Formula & Symmetry & System & Theory & Result & expt. \\
\hline
ordered Sr$_{0.5}$Ca$_{0.5}$Br$_2$ & R$\bar{3}$m, rhombohedral & - & vdW-DF3-opt2 & formation energy -2.11 eV/atom & - \\
Cd$_3$Mn$_5$O$_{12}$ & P1, triclinic & - & DFT-PBE & net magnetic moment 0.05 μB/atom & - \\
orthorhombic CaHfO3 & Pnma & - & DFT-PBE & density 6.82 g/cm³; energy above competing phases -34 meV/atom; cohesive energy 6.88 eV/atom & - \\
K$_3$TlO$_2$ & P$\bar{4}$m2, tetragonal & - & DFT-r2SCAN & formation energy -0.96 eV/atom & - \\
lutetium tantalate & I4$_1$/a, tetragonal & - & DFT-HSE06 & theoretical least direct gap 6.16 eV & - \\
Th$_3$NiSi & Pmc2$_1$, orthorhombic & - & DFT-r2SCAN & density 10.51 g/cm³; cohesive energy 5.85 eV/atom; states at Fermi level 0.926 per eV per atom & - \\
lanthanum chloride & Pnma, orthorhombic & - & DFT-r2SCAN & formation energy -2.75 eV/atom & LaCl3 (P63/m): formation enthalpy = -1071.4 kJ/mol (298 K) \\
CdSnSBr2 & Cmcm & - & r2SCAN+rVV10 & formation energy -0.84 eV/atom & - \\
KGaCr$_2$O$_8$ & C2/m, monoclinic & - & DFT-HSE06 & theoretical band gap 3.74 eV & - \\
bismuth trifluoride & R$\bar{3}$, rhombohedral & - & r2SCAN+D4 & net magnetic moment 0.00 μB/atom & - \\
potassium tetrachloroferrate(III) & P$\bar{1}$, triclinic & - & r2SCAN+U+rVV10 & largest atomic moment 3.90 μB & - \\
KSiBO$_4$ & I$\bar{4}$, tetragonal & - & DFT-r2SCAN & formation energy -2.70 eV/atom & - \\
Sr$_2$CdZrO$_5$ & Ima2, orthorhombic & - & DFT-HSE06 & theoretical band gap 3.78 eV & - \\
CsAgBr$_3$ & C2/m, monoclinic & - & DFT-r2SCAN & density 4.77 g/cm³; energy above competing phases 51 meV/atom; cohesive energy 2.56 eV/atom; states at Fermi level 0.15 per eV per atom & - \\
CdTlAs & P4/nmm, tetragonal & - & r2SCAN+rVV10 & volume 26.0 Å³/atom & - \\
Co$_3$V$_2$O$_9$ & P$\bar{1}$, triclinic & - & DFT-r2SCAN & net magnetic moment 0.00 μB/atom & - \\
scheelite-type rubidium perrhenate & - & - & DFT-HSE06 & theoretical band gap 5.78 eV & - \\
lithium gallate & I4$_1$/amd, tetragonal & - & DFT-PBE & shear modulus 83 GPa; Young's modulus 203 GPa & - \\
Li$_5$Mn$_4$O$_{10}$ & P1, triclinic & temperature: 1600 & PET-OMat, by classical dynamics at 300 K & linear thermal expansion at 300 K in dynamics under a universal potential 18.5 10⁻⁶/K & - \\
Mn$_3$TiO$_6$ & R3, rhombohedral & - & r2SCAN+rVV10 & largest atomic moment 3.97 μB; magnetisation 0.00 T; lead of parallel spins over the best other order -66.8 meV per magnetic atom & - \\
phosphorus pentachloride & P$\bar{4}$3m, cubic & - & rev-vdW-DF2 & formation energy -0.71 eV/atom & PCl5 (P4/n): formation enthalpy = -106 kcal/mol (relative to white phosphorus) \\
BaAg$_2$GeS$_4$ & I$\bar{4}$2m, tetragonal & - & DFT-HSE06 & theoretical band gap 1.65 eV & band gap = 2.02 eV (powder, UV-Vis-NIR diffuse reflectance) \\
SnSi2S6 & Fdd2 & - & r2SCAN+rVV10 & volume 25.1 Å³/atom & - \\
LuYF$_6$ & P2$_1$/m, monoclinic & - & DFT-r2SCAN & density 6.69 g/cm³; energy above competing phases 1 meV/atom; cohesive energy 6.15 eV/atom & - \\
ordered KI$_{0.8}$Br$_{0.2}$ & C2/m, monoclinic & - & r2SCAN+rVV10 & density 3.15 g/cm³; energy above competing phases 4 meV/atom; cohesive energy 2.94 eV/atom & - \\
CsKPd2F6 & Fm-3m & - & r2SCAN+rVV10 & net magnetic moment 0.00 μB/atom & - \\
Y2Co5B4 & Fmmm & - & DFT-r2SCAN & volume 11.2 Å³/atom & - \\
YbCO & C2/m, monoclinic & - & r2SCAN+rVV10 & density 8.38 g/cm³; energy above competing phases 289 meV/atom; cohesive energy 6.16 eV/atom & - \\
KTaN$_2$ & Pna2$_1$, orthorhombic & - & DFT-HSE06 & theoretical band gap 3.54 eV & KTaN2 (Pbca): band gap = 2.5 eV (powder, diffuse reflectance) \\
Si6C8N3F15 & P3 & - & r2SCAN+rVV10 & formation energy -2.21 eV/atom & - \\
Ba2NiIrO6 & C2/m & - & r2SCAN+U & density 7.58 g/cm³; energy above competing phases 11 meV/atom & - \\
MnIrPt & I4mm, tetragonal & - & DFT-r2SCAN & largest atomic moment 3.56 μB; magnetisation 0.00 T; size of the spin polarisation at Fermi level 0.0 %; lead of parallel spins over the best other order -204 meV per magnetic atom & - \\